Computed values

[HSE06] CsSi8H (space group P2_1/m): calculated direct band gap = 0.92 eV
[r²SCAN+rVV10] BiSb (space group P63mc): calculated direct band gap = 0.56 eV
[HSE06] AlN (space group R-3c): calculated direct band gap = 3.20 eV; vs expt.: AlN (F-43m): smallest direct gap 5.93 eV (film, spectroscopic ellipsometry)
[HSE06] Li2TiO3 (space group C2/c): calculated direct band gap = 4.18 eV, mass density = 3.55 g/cm3, E_compound − E_competing phases = 9 meV per atom; vs expt.: Li2TiO3 (β, C2/c): density 3.412 g/cm³ (ceramic, biphasic sample, nominal 50 mol% Li2TiO3 in Li4SiO4, XRD Rietveld refinement)
[HSE06] MoSeS (space group P-6m2): calculated direct band gap = 1.08 eV
[r²SCAN0] NaHoF4 (space group P4/nbm) (remark: 4f levels left out): calculated direct band gap = 10.56 eV
[HSE06] ordered Hg0.25Cd0.25Zn0.5S (space group I-42m): calculated direct band gap = 2.03 eV
[r²SCAN+rVV10] ordered Cs0.5Li0.5BeI1.5Br0.5Cl (space group P1): calculated direct band gap = 5.00 eV
[HSE06] PbZrMoO6 (space group R3m): calculated direct band gap = 3.23 eV
[HSE06] AgCd2AsI2 (space group I-4m2): calculated direct band gap = 1.67 eV, calculated band gap in the presence of spin-orbit coupling = 1.54 eV
[HSE06+D3] Li5SrMgBi2Sb (space group R3m): calculated direct band gap = 1.45 eV, mass density = 5.39 g/cm3, E_compound − E_competing phases = 13 meV per atom
[HSE06] KBaPb2Hf2TiTaS12 (space group P-1): calculated direct band gap = 1.56 eV
[HSE06] As2Te2Se (space group C2/m): calculated direct band gap = 1.06 eV
[HSE06] LiCuO2 (space group C2/m): calculated direct band gap = 2.81 eV
[HSE06] K2NaAgAl4S8 (space group P2_12_12_1): calculated direct band gap = 3.75 eV
[HSE06] ordered HgAs1.5P0.5 (space group P2_12_12_1): calculated direct band gap = 0.85 eV